DFT results

MoO6W (P4/mmm), at 4 GPa | r2SCAN meta-GGA | volume: 14 Å³ per atom
ZrWSi2 (Pmmm) | DFT (PBE) | volume: 16 Å³ per atom
WO3 (P4/nmm) | DFT (PBE) | transverse speed of sound in a polycrystal: 3.760 km/s | elastic Debye temperature: 513.3 K [observed: WO3 (phase not stated): Debye temperature = 380 K (1 to 55 K, calorimetric, heat capacity)]
cubic perovskite LAO, +1% biaxial strain in the (001) plane | PET-OMat-S (machine-learned potential) | volume: 11 Å³ per atom [observed: unstrained LaAlO3 (Pm-3m): volume = 11.08 Å³/atom (diffraction)]
Rh (rhodium metal) | DFT (PBEsol) (remark: doubtful) | shear modulus (Hill average): 172.5 GPa | Poisson's ratio (Hill average): 0.253 | longitudinal speed of sound in a polycrystal: 6.450 km/s | transverse speed of sound in a polycrystal: 3.709 km/s | elastic Debye temperature: 513.4 K [observed: shear modulus = 150 GPa (298 K), Poisson's ratio = 0.26 (fcc), longitudinal speed of sound = 6190 m/s, transverse speed of sound = 3.64 km/s (polycrystal), Debye temperature = 480 K (low-temperature value)]
Mg2O3Zn (P-3m1), +2% uniaxial strain along [0001] | DFT (PBE) | volume: 10 Å³ per atom
AsBrCd2 (P3m1), on the lattice of Cd2AsI | PBE+D3(BJ) (remark: doubtful) | elastic constant C11: 39.18 GPa | elastic constant C12: 38.76 GPa | elastic constant C13: 1.35 GPa | elastic constant C33: 7.69 GPa | elastic constant C44: 2.74 GPa
CSiSnTi (Pmm2) | DFT (PBEsol) | energy of formation: 0.4 eV per atom
cubic BTO (Pm-3m), +1.2% shear strain between [001] and [110] | DFT (PBE) | energy relative to the unstrained cell: 0.684 meV/atom | shear stress: 1.424 GPa
MoSi6W2 (C222), -1.6% biaxial strain in the (100) plane | PET-MAD-S 1.6 (machine-learned potential) | energy relative to the unstrained cell: 10.28 meV/atom | mean in-plane stress, positive in tension: -8.009 GPa
cubic antiperovskite Ca3NSb, +2% uniaxial strain along [110] | DFT (PBE) | volume: 24 Å³ per atom [observed: unstrained Ca3NSb (Pm-3m): volume = 22.87 Å³/atom (diffraction)]
CaCdPt5Zn5 (P3m1) | WC (remark: doubtful: it includes the strain energy of another functional's geometry) | energy of formation: -0.4 eV per atom
AgHF2 (R-3m), at 4 GPa | DFT (PBEsol) (remark: doubtful; without LO-TO splitting) | top optical phonon: 1920 cm⁻¹
Si4Ti3W (Pmmm) | MACE-MPA-0 (machine-learned potential) | lowest optical phonon at the zone centre (negative if imaginary): -35.75 cm⁻¹
CdTe (cadmium telluride) | DFT (PBEsol) (remark: without LO-TO splitting) | top optical phonon: 143 cm⁻¹ [observed: highest zone-centre phonon = 141 cm⁻¹ (Raman scattering)]
Ge3Si (P3m1) | PET-MAD-S 1.6 (machine-learned potential) (remark: without LO-TO splitting) | top optical phonon: 392 cm⁻¹
Ag2GaAlO4 (P-3m1) | DFT (PBE) (remark: doubtful) | elastic constant C11: 246.9 GPa | elastic constant C12: 81.81 GPa | elastic constant C33: 411.7 GPa | hole mass (harmonic mean over directions): 3.970 m_e
Al2Ga4N3P3 (P3m1), at 9 GPa | DFT (PBEsol) | lattice constant a: 3.413 Å | lattice constant c: 17.04 Å | density: 4.518 g/cm³ | mean distance to the nearest neighbour: 2.054 Å | shortest distance from Al to its first shell of neighbours: 2.014 Å | longest distance from Al to its first shell of neighbours: 2.291 Å
PtReSe2Te2 (Pm) | r2SCAN+rVV10 | volume: 23 Å³ per atom
HfZrSi2O8 (I-4m2), -0.8% biaxial strain in the (001) plane | DFT (PBE) (remark: doubtful) | mean electron mass: 2.02 electron masses
GeO7SiY2 (Cm) | r2SCAN meta-GGA (remark: doubtful) | hole mass (harmonic mean over directions): 2.827 m_e
Fe5Co2PtNi2 (P4mm) | DFT (PBEsol) | energy of formation: 0.0 eV per atom
Al4CoNi2Rh (Imma) | DFT (PBEsol) | density of states within about 0.4 eV of the Fermi level: 0.518 states/eV per atom | spin polarisation near the Fermi level: 2.61 % | largest spin moment on one atom: 0.412 μB | energy relative to the Pmmm order: 11.21 meV/atom
CGeTi2 MAX phase, +2% uniaxial strain along [0001] | SevenNet-l3i5 (machine-learned potential) | energy relative to the unstrained cell: 2.623 meV/atom | uniaxial stress, positive in tension: 3.133 GPa
GaP (gallium phosphide), -1.2% biaxial strain in the (001) plane | PBEsol+D3 | mean electron mass: 0.32 electron masses [observed: GaP (F-43m): electron mass = 0.25 m_e (n-type, cyclotron mass, B along [100], pulsed-field cyclotron resonance)]
Co4GeSi3 (R3) | GFN1-xTB (tight binding) | volume: 12 Å³ per atom
S2SiSnTe2 (Pm) | DFT-LDA | volume: 24 Å³ per atom
GeLi8O6 (R-3) | SevenNet-l3i5+D3(BJ) (machine-learned potential) | energy of formation: -2.0 eV per atom
HfTe2 (hafnium ditelluride) (P-3m1), +1% biaxial strain in the (0001) plane | rev-vdW-DF2 (remark: without LO-TO splitting) | top optical phonon: 175 cm⁻¹
Hf2S3Se (P3m1), at 2 GPa | PBE+D3(BJ) | lattice constant a: 3.599 Å | lattice constant c: 11.33 Å | density: 6.953 g/cm³ | mean distance to the nearest neighbour: 2.550 Å | shortest distance from S to its first shell of neighbours: 2.522 Å | longest distance from S to its first shell of neighbours: 2.536 Å
BrINa6O2 (P4/mmm) | HSE06 hybrid DFT | theoretical smallest direct gap: 3.220 eV
AlGaSb2 (P-4m2) | SevenNet-0+D3(BJ) (machine-learned potential) | volume: 29 Å³ per atom